With HSE06, we obtain for beryllium nitride (Be3N2) (P63/mmc) a theoretical energy band gap of 4.69 eV. Experimentally, Be3N2 (Ia-3) has a band gap of 3.8 eV (film, ellipsometry). Calculations on Cd3 Mg3 S4 Se2 (P4mm) with PET-OMat-S (machine-learned potential) yield a G_VRH of 36.97 GPa, an E_Hill of 93.34 GPa, an elastic modulus C11 of 115.6 GPa, an elastic modulus C12 of 40.01 GPa, an elastic modulus C13 of 40.60 GPa and an elastic modulus C33 of 116.0 GPa. Calculations on cadmium indium sulfide (CdIn2S4) (I-42m) (+1.5% shear strain between [001] and [100]) with PET-MAD-S 1.6 (machine-learned potential) yield an energy difference ΔE with respect to the unstrained lattice of 0.364 meV/atom and a tangential stress of 0.303 GPa. Calculations on Mg2 Pb3 Se3 Te3 Zn1 (P31m) with r2SCAN yield a formation energy per atom of -0.76 eV atom⁻¹.